Calculated properties

Compound & Space group & System & Functional & Remark & Magnetization M [μB per atom] & observed \\
\hline
tetragonal Ni3CoFe4 & P4mm, tetragonal & - & LAK & - & 1.88 & - \\
tetragonal CuZn7O8 & P4/mmm, tetragonal & -1% biaxial strain in the (110) plane & r²SCAN & - & 0.06 & - \\
hexagonal LaCmBr3Cl3 & P-6, hexagonal & - & optB86b-vdW+U & - & 0.88 & - \\
CuSnO2 & C2/m & -3% biaxial strain in the (010) plane & HSE06+D3(BJ) & - & 0.00 & - \\
Ti2Co & I4/mmm & +1.2% uniaxial strain along [110] & PBEsol & doubtful & 0.07 & - \\
BaCo4O7 & P63/m & - & r²SCAN & not the ground state & 0.67 & - \\
PtMn & P4/mmm & +1.5% uniaxial strain along [100] & HISS & - & 0.00 & - \\
GdTaS4 & C2/c & - & HSE06 & - & 1.17 & - \\
triclinic RuScSr2O6 & P-1, triclinic & on the lattice of Sr2LaRuO6 & HSE06 & - & 0.30 & - \\
rhombohedral Ni5Ba6O15 & R32, rhombohedral & at 3 GPa & HSE06 & - & 0.08 & - \\
monoclinic AgCuPt6Fe2 & Cm, monoclinic & - & v2-sregTM & - & 0.79 & - \\
tetragonal AuEuP & I-4m2, tetragonal & - & r²SCAN & - & 2.32 & - \\
tetragonal CoIrSc2 & P4/mmm, tetragonal & P4/mmm order with 33% unlike pairs & r²SCAN & - & 0.07 & - \\
cubic Co4RuZr & F-43m, cubic & -1% biaxial strain in the (001) plane & PBEsol & - & 1.05 & - \\
ScHfIrCo & F-43m & -2% biaxial strain in the (110) plane & r²SCAN & - & 0.26 & - \\
trigonal VTi3S3Se5 & P3m1, trigonal & +3% uniaxial strain along [1-100], other dimensions held & r²SCAN+D3(BJ) & - & 0.09 & - \\
LaMnSiN & P4/nmm & spins alternating (001) planes & r²SCAN & - & 0.00 & - \\
L12 PtFe3 & Pm-3m, cubic & spins parallel & mBEEF & - & 2.31 & Fe0.75Pt0.25 (Pm-3m): saturation moment per atom = 2.15 μB \\
tetragonal Pb4Cu2VZr & P4mm, tetragonal & - & HSE12s & - & 0.39 & - \\
rhombohedral Ir4AgPt2Ru & R-3m, rhombohedral & on the lattice of RuPt2AgCu4 & PBEsol & - & 0.24 & - \\
trigonal MnLiTl2H6 & P-3m1, trigonal & at 4 GPa & LDA & - & 0.19 & - \\
Pb2CuReO6 & Fm-3m & - & r²SCAN & - & 0.07 & - \\
tetragonal Mn2BaGe2 & I4/mmm, tetragonal & -2% biaxial strain in the (001) plane & PBEsol & - & 0.85 & - \\
trigonal FeNaO6I & P312, trigonal & at 5 GPa & r²SCAN+SOC & - & 0.22 & - \\
orthorhombic Ga6Co5Mn & Cmmm, orthorhombic & - & PBEsol & - & 0.06 & - \\
trigonal Ni3Fe2Ge & P-3m1, trigonal & - & MS2 & doubtful: the cells may differ in a second way, such as a distortion that only some of them made, so their differences needn't come from the stated change & 1.17 & - \\
tetragonal Sn2Mn & I4/mcm, tetragonal & - & LDA & - & 0.60 & - \\
tetragonal NiCa3N2O & P4/mmm, tetragonal & - & PBEsol & not the ground state & 0.25 & - \\
hexagonal Al3NiOs2U3 & P-62m, hexagonal & - & PBEsol & - & 0.46 & - \\
ScFeO3 & R-3c & - & SOGGA & - & 0.20 & - \\
orthorhombic AuCeOS & Cmme, orthorhombic & - & PBEsol & - & 0.22 & - \\
orthorhombic NiCoFeMn & Pmmm, orthorhombic & - & WC & - & 0.00 & NiCoFeMn (fcc, Fm-3m): saturation moment per atom = 0.19 μB (as-cast, not at 0 K) \\